Simulation summary

Formula  Symmetry  Case  measured  Theory  Remark  Result
MnCaF6  R-3  under biaxial strain of +1% in the (0001) plane  -  HISS  -  largest local magnetic moment (spin contribution) 2.653 μ_B
titanium dioxide-II  -  [001]–[100] shear strain: +5.4%  -  GGA-PBEsol  -  ΔE vs. the undeformed cell 11.13 meV per atom; stress in shear 6.486 GPa
Hf2Sn2Te5S3  P1  -  -  BEEF-vdW  doubtful: it includes the strain energy of another functional's geometry  formation energy from the elements -0.63 eV/atom
ordered MgHf0.5Zr0.5N2  P2/m  -  -  r²SCAN  -  formation energy from the elements -1.63 eV/atom
tetragonal tungsten trioxide  P4/ncc  -1.5% uniaxial strain parallel to [110]  unstrained WO3 (P4/ncc): volume 13.74 Å³/atom (diffraction)  GGA-PBEsol  -  volume 13.3 Å³/atom
SnPbMg2S4  P2/m  -  -  rMS-RPBEl  doubtful: it includes the strain energy of another functional's geometry  formation energy from the elements -0.82 eV/atom
AlInCuLiS4  I-4  -  -  r²SCAN+SOC  -  volume 20.3 Å³/atom
C54 titanium digermanide  Fddd  -  -  HSE  without LO-TO splitting  highest optical phonon frequency at Γ 323 cm-1
Al2Co3Ge2  Immm  under biaxial strain of +0.5% in the (100) plane  -  CHGNet 0.3.0 (machine-learned potential)  without LO-TO splitting  highest optical phonon frequency at Γ 267 cm-1
Cu3AsS4  I-42m  +3% uniaxial strain along [100]  -  MACE-MPA-0 (machine-learned potential)  -  ΔE vs. the undeformed cell 2.119 meV per atom; uniaxial stress (+ tensile, − compressive) 1.254 GPa
Ga3Co4Mn  R-3m  under biaxial strain of -3.6% in the (0001) plane  -  PBEsol+DMFT  -  largest paramagnetic-state d-shell local moment at long times 3.260 μ_B; maximum equal-time d-shell moment 3.474 μ_B
GaZnZrCa  F-43m  -  -  GGA-PBEsol  without LO-TO splitting  highest optical phonon frequency at Γ 235 cm-1
CdAu2GeS2Se2  C2  -  -  HSE  -  calculated band-gap energy 2.05 eV
CuMgKS2  P2/c  -  -  HSE06+BSE  -  n at 589 nm including e–h interaction 2.269
NaScBi2O6  R3  +1.5% biaxial strain in the (0001) plane  -  r²SCAN+D3(BJ)  -  volume 14.0 Å³/atom
NiP2  P21/c  -  -  GGA-PBEsol  -  D(E) averaged from about 0.4 eV below to about 0.4 eV above EF 0.223 states/eV per atom; polycrystalline shear modulus in the Voigt-Reuss-Hill approximation 74.93 GPa; VRH-averaged elastic modulus E 189.6 GPa; E − E_pyrite 110.7 meV per atom; νH 0.265; isotropic aggregate VP 6.932 km s⁻¹
BiY2Te  R-3m  -  -  r²SCAN  without LO-TO splitting  highest optical phonon frequency at Γ 161 cm-1
SnTiZrSe6  P3m1  -  -  r²SCAN+D3(BJ)  -  unit cell dimension a 3.728 angstrom; lattice parameter c 18.41 angstrom; density 5.483 g/cm^3; average nearest-neighbor distance 2.651 angstrom
CrB-type zirconium monosilicide  -  -  -  r²SCAN  -  D(E) averaged from about 0.2 eV below to about 0.2 eV above EF 0.266 states/eV per atom; average band velocity magnitude at EF 5.119 10⁵ m/s; polycrystalline shear modulus in the Voigt-Reuss-Hill approximation 96.57 GPa; VRH-averaged elastic modulus E 238.3 GPa; νH 0.234; isotropic aggregate VP 7.030 km s⁻¹
Sr2AuP  R-3m  -  -  GGA-PBEsol  -  Debye temperature from elastic wave velocities 196.1 K
ordered ZrHfSi0.25Ge0.75  I4mm  constrained to the Zr4Ti4SiGe3 lattice  -  r²SCAN+SOC  -  D(E) averaged from about 0.4 eV below to about 0.4 eV above EF 0.586 states/eV per atom
ZrNbAl4  F-43m  +1% biaxial strain in the (001) plane, other dimensions held  -  r²SCAN+rVV10  -  D(E) averaged from about 0.2 eV below to about 0.2 eV above EF 0.369 states/eV per atom; ΔE vs. the undeformed cell 3.486 meV per atom; half-trace of the in-plane stress tensor (compression negative) 3.298 GPa
ordered Cd0.2Hg0.6Zn0.2S0.2Te0.8  Cm  -  -  GGA-PBEsol  -  volume 30.9 Å³/atom
ordered Cs1.25Rb0.75Te  Pm  -  -  GGA-PBEsol  -  isotropic aggregate VP 2.023 km s⁻¹; polycrystalline shear wave velocity 0.986 km s⁻¹; Debye temperature from elastic wave velocities 90.52 K